Calculated properties

PBEsol run on CsBiRe2O8 in P-3m1 finished: volume = 22 A^3/atom
PET-OMat-S (machine-learned potential) run on ordered Hf0.75Zr0.25O2 in P-4m2, under biaxial strain of -3% in the (001) plane finished: volume = 11 A^3/atom
GFN1-xTB (tight binding) run on ordered Si0.5Ge0.3Sn0.2 in R3m finished: volume = 25 A^3/atom
PBE run on A15 Ta3Si in Pm-3n, +1.5% uniaxial strain along [110] finished: volume = 17 A^3/atom
MACE-MPA-0+D3(BJ) (machine-learned potential) run on Sr2ZrHfO6 in P4/mcc finished: volume = 14 A^3/atom
PBE run on tetragonal BaTiO3 in P4mm, -0.75% biaxial strain in the (001) plane finished: volume = 14 A^3/atom; vs experiment: unstrained BaTiO3 (P4mm): volume 12.86 Å³/atom (diffraction)
PBEsol run on Tl2Y2S3O in Pm, under biaxial strain of -2% in the (001) plane finished: volume = 23 A^3/atom
MACE-MPA-0 (machine-learned potential) run on wurtzite GaP, -2.4% strain applied along the [0001] axis finished: volume = 21 A^3/atom; vs experiment: unstrained GaP (F-43m): volume 20.24 Å³/atom (diffraction)
PBE run on ordered CdS0.5Se0.5 in C2/m, under biaxial strain of +0.75% in the (100) plane finished: volume = 22 A^3/atom
SCAN run on Cs2PbPBr in Cmmm finished: volume = 43 A^3/atom
LDA run on HfGeO4 in Cmmm, under biaxial strain of +1.5% in the (001) plane finished: volume = 11 A^3/atom; vs experiment: unstrained HfGeO4 (I41/a): volume 10.34 Å³/atom (diffraction)
PBE run on LuCo9Si4 in I4/mcm finished: volume = 12 A^3/atom
r²SCAN+D3(BJ) run on Sb2PI in P3m1, at 6 gigapascals finished: volume = 25 A^3/atom
WC run on Ti2CrSi6 in C222 finished: volume = 13 A^3/atom
r²SCAN+rVV10 run on WReS4 in P-6m2, at 6 gigapascals finished: volume = 16 A^3/atom
SevenNet-0 (machine-learned potential) run on LaPd2Ge2 in I4/mmm finished: volume = 20 A^3/atom